Computed values

DFT-HSE06 predicts that Sc2RhPd (P4/mmm, #123) has a bulk modulus of 134 GPa.

DFT-r2SCAN gives CsKBi2O4 (C2, #5) a lowest optical phonon at the zone centre (negative if imaginary) of 33.74 cm⁻¹, a mean electronic relative permittivity of 3.672 and a long-wavelength refractive index (mean over directions) of 1.916.

PET-MAD-S 1.6 (machine-learned potential) predicts that LuMoO4I (C2/m, #12) has a bulk modulus of 74 GPa.

DFT-PBEsol gives Mg4Mn4Si3Ge (I4mm, #107) (uniaxial [110] strain of +1%) (remark: not the ground state) a magnetic moment of 0.56 μB/atom.

sX-LDA predicts that Li2HgSe2 (I4/mmm, #139) has a calculated smallest direct gap of 1.014 eV.

DFT-r2SCAN predicts that MnRhPtSn (F-43m, #216) has a lowest optical phonon at the zone centre (negative if imaginary) of 96.43 cm⁻¹.

DFT-HSE06 predicts that LiNbOsGe (F-43m, #216) has a formation energy of -0.50 eV/atom.

vdW-DF2 gives CuGe2P3 (Cm, #8) a density of states within about 0.4 eV of the Fermi level of 0.137 states/eV per atom.

DFT-HSE06 predicts that ScCo2Zr (Fm-3m) has a volume of 16.6 Å³/atom.

DFT-HSE06 gives VPb2Br6 (C2/m, #12) (lattice parameters set to VPb2I6 values) a largest spin moment on one atom of 2.696 μB.

Experimentally, Li2ZnGeSe4 (Pc) has a volume of 23.15 Å³/atom (296 K, diffraction). r²SCAN+SOC predicts that Li2ZnGeSe4 (I-42m, #121) has a volume of 23.0 Å³/atom.

DFT-PBEsol predicts that BeCdGe2As4 (I-4, #82) (uniaxial [001] strain of +2%) has a lowest optical phonon at the zone centre (negative if imaginary) of 64.45 cm⁻¹.

DFT-r2SCAN gives BaTa2O6 (P-31m, #162) (+1.6% equibiaxial strain in (0001)) a strain normal to the (0001) plane of -1.688 %.

PET-MAD-S 1.6 (machine-learned potential) predicts that SrCaNCl (R-3m, #166) has an elastic Debye temperature of 390.0 K.

DFT-r2SCAN gives MoNiSi2 (P4/nmm) a volume of 12.9 Å³/atom.

HSEsol gives LiGaSeS (I2_12_12_1, #24) (-0.75% equibiaxial strain in (001)) a volume of 20.9 Å³/atom.

DFT (LDA) gives BaZnAsF (P4/nmm, #129) a volume of 20.1 Å³/atom.

TASK predicts that Sr2SbH (P4/nmm, #129) (lattice parameters set to Ca2SbH values) has a calculated band gap of 1.63 eV.

When unstrained SiC (3C, F-43m) is measured, the smallest direct gap is 6.0 eV (298 K). DFT-HSE06 predicts that 2H-SiC (P63mc) (-0.75% biaxial strain in the (11-20) plane) has a calculated smallest direct gap of 5.031 eV.

optB88-vdW predicts that Lu2ZrIn (P4/mmm, #123) (lattice parameters set to Sc2ZrIn values) (remark: doubtful) has a mean Fermi velocity of 3.091 10⁵ m/s.

DFT-PBEsol gives LaRu2Si2N (I4/mmm, #139) (remark: without LO-TO splitting) a highest zone-center phonon of 983 cm-1.

DFT-r2SCAN gives La2GaFeO6 (R-3, #148) (remark: not the ground state) a lowest optical phonon at the zone centre (negative if imaginary) of 22.41 cm⁻¹.

rev-vdW-DF2 gives PtSeS (P2/m, #10) a volume of 21.0 Å³/atom.

r²SCAN+D3(BJ) predicts that AgPdSn (Amm2, #38) has a calculated band gap of 0.00 eV.

DFT-r2SCAN gives Tl2CdZnF6 (P4/mmm, #123) (P = 4 GPa) a volume of 14.9 Å³/atom.

DFT-HSE06 gives ordered MgAs0.5P3.5 (P1, #1) a calculated band gap of 1.06 eV.

In the lab, YVO4 (I41/amd) at ambient pressure shows a band gap of 3.7 eV (host lattice of activated phosphor). GLLB-SC predicts that wakefieldite (YVO4) (P = 3 GPa) has a calculated band gap of 4.92 eV.

rVV10 predicts that Ge2SSeTe2 (Pm, #6) (remark: without LO-TO splitting) has a highest zone-center phonon of 266 cm-1.

DFT (LDA) predicts that ScZn2SbS5O (P1, #1) has an electron effective mass of 0.99 m_e.

DFT-PBEsol gives HfPtGa (P-6m2) a density of states within about 0.2 eV of the Fermi level of 0.540 states/eV per atom and a mean Fermi velocity of 4.905 10⁵ m/s.

HISS predicts that Nb5Cr (Cmmm, #65) (P = 5 GPa) has a volume of 16.5 Å³/atom.

DFT-r2SCAN gives AuGaO2 (P6_3/mmc, #194) (remark: without LO-TO splitting) a highest zone-center phonon of 711 cm-1.